Computed values

PBEsol+SOC predicts that Sc$_{6}$Co$_{3}$RuNi$_{2}$ (I4mm) has an average DOS within approximately ±0.4 eV of the Fermi level of 0.556 states/eV per atom, a maximum atom-resolved spin moment of 0.521 μB and a max. abs. orbital moment on a single atom of 0.028 μB.
DFT (r2SCAN) predicts that Na$_{3}$Sr$_{3}$P$_{2}$Sb (P$\bar{6}$2m) has a static relative permittivity of 18.
DFT (PBEsol) predicts that Ti$_{3}$TaIn$_{2}$ (P4/mmm) (remark: without LO-TO splitting) has a highest-frequency Γ mode without LO–TO splitting of 249 cm⁻¹.
DFT (r2SCAN) predicts that gallium(III) oxide (Ga$_{2}$O$_{3}$) (Pbcn) has a highest Γ-point phonon frequency of the simulation cell of 736.6 cm⁻¹.
DFT (PBEsol) predicts that HfMgB$_{4}$ (P6/mmm) ((2,2) superlattice) has a ρ(300 K) of 8 μΩ·cm.
DFT (r2SCAN) gives chalcopyrite cadmium tin phosphide a theoretical density of 4.769 g cm⁻³, a mean NN distance of 2.536 Å, a unit-cell parameter a of 5.933 Å, a cell length c of 11.60 Å and an average of the 4 shortest interatomic distances from the Cd site of 2.578 Å. Experimentally, it has a density of 4.853 g/cm³ (chalcopyrite, X-ray) and a = 5.9, c = 11.52 Å.
DFT (PBEsol) predicts that LaIrGe$_{2}$Sn (I4mm) has an average DOS within approximately ±0.2 eV of the Fermi level of 0.365 states/eV per atom, a G$_{H}$ of 39.34 GPa, a VRH Young's modulus of 105.2 GPa, a single-crystal elastic constant C11 of 172.6 GPa, a single-crystal elastic constant C12 of 77.52 GPa and a single-crystal elastic constant C13 of 76.14 GPa.
DFT (r2SCAN) predicts that AuInAt$_{4}$ (I$\bar{4}$) has a lowest zone-center optical phonon frequency (negative if imaginary) of 14.14 cm⁻¹.
DFT (PBEsol) predicts that In$_{3}$Al$_{2}$N$_{4}$As (R3m) (-2% (10$\bar{1}$0) biaxial strain) has a lowest zone-center optical phonon frequency (negative if imaginary) of 38.65 cm⁻¹.
Stillinger-Weber (force field) predicts that Cd$_{3}$Zn$_{4}$Se$_{7}$ (R3m) (-2% (0001) biaxial strain) has a volume of 24 Å3/atom.
DFT (r2SCAN) gives YLu3Ag2O4 (Amm2) an average DOS within approximately ±0.4 eV of the Fermi level of 0.167 states/eV per atom, a highest Γ-point phonon frequency of the simulation cell of 617.8 cm⁻¹ and a ΔE$_{mix}$ vs. I4/mmm Y$_{2}$AgO$_{2}$ and I4/mmm Lu$_{2}$AgO$_{2}$ of 2.209 meV/atom.
PET-OMAD-S (machine-learned potential) gives Ta3Al5 (Cmmm) (remark: without LO-TO splitting) a highest-frequency Γ mode without LO–TO splitting of 335 cm⁻¹.
PBEsol+DMFT predicts that PtPd3 (P-6m2) (on the lattice of PtAu3) has a largest long-lived d-shell local moment in the paramagnetic state of 0.138 μB, a max. instantaneous d moment of 0.733 μB and a mass enhancement factor of 1.208.
MS2 predicts that TaAu (P4/nmm) has a volume of 17 Å3/atom.
DFT (r2SCAN) gives LaNi2Si (R-3m) a ρ$_{ab}$ (phonon-limited, 300 K) of 12.14 μΩ·cm, a phonon-limited resistivity along the c axis at 300 K of 47.32 μΩ·cm, a λ$_{e}$-ph of 0.354 and an electron MFP at 300 K of 7.734 nm.
B3LYP gives Ba$_{2}$OsBiO$_{6}$ (R$\bar{3}$) (uniaxial strain ∥ [1$\bar{1}$00]: +0.75%) (remark: not the ground state) a calculated bandgap energy of 2.3 eV.